Task: estimate the r2SCAN+U result for RbMoO(PO₄)Cl (space group P4/nmm, no. 129).
Answer: volume 17.6 Å³ per atom

Q: What does HSE06 hybrid DFT give for double perovskite Sr₂LuBiO₆?
A: The volume is 14.4 Å³ per atom.

Task: estimate the r2SCAN+rVV10 result for tetragonal scheelite bismuth orthovanadate.
Answer: volume 12.6 Å³ per atom
As measured, BiVO4 (Pbcn) has a volume of 13.46 Å³/atom (diffraction).

Task: estimate the r2SCAN+rVV10 result for Ti₈Nb (space group P6/mmm, no. 191).
Answer: volume 17.2 Å³ per atom

Q: What does r2SCAN+rVV10 give for nitratine (nitrate of soda) (space group R-3c, no. 167)?
A: The volume is 11.8 Å³ per atom.
Measurements on NaNO3 (R-3c) find a volume of 12.48 Å³/atom (293 K, diffraction).

Task: estimate the r2SCAN meta-GGA result for Sr3MoO6 (space group R-3).
Answer: volume 15.9 Å³ per atom

Q: What does r2SCAN meta-GGA give for Cu2HgSiTe2Se2 (space group Fmm2)?
A: The volume is 25.3 Å³ per atom.

Q: What does r2SCAN meta-GGA give for Nb₄C₃ (space group C2/m, no. 12)?
A: The volume is 12.6 Å³ per atom.